Task: estimate the SevenNet-0 (machine-learned potential) result for tetragonal TiRuO<sub>4</sub> (P-42<sub>1</sub>m) (uniaxial [001] strain of +0.5%).
Answer: minimum optical phonon frequency ω<sub>min</sub> at the Γ point (imaginary modes negative) 102.5 cm⁻¹

Task: estimate the r2SCAN result for Cs2AgSbCl6 double perovskite (Fm-3m).
Answer: crystal density 3.845 g/cm³, mean NN distance 2.881 Å, cell parameter a 10.70 Å and average Cl-site bond length (2 nearest neighbors) 2.674 Å
Measurements on it find a = 10.664 Å (213 K, diffraction).